Cu2FeGeSe4 (I-42m): theory against experiment

Lattice constant c. Calculations give 11.01 Å with r2SCAN meta-GGA. Measurements give 11.056 Å.

Lattice constant a. Calculations give 5.607 Å with r2SCAN meta-GGA. In the lab it is 5.591 Å (tetragonal).

Density. Calculations give 5.48 g/cm³ with r2SCAN meta-GGA. Measurements give 5.47 g/cm³ (tetragonal, calculated from X-ray cell).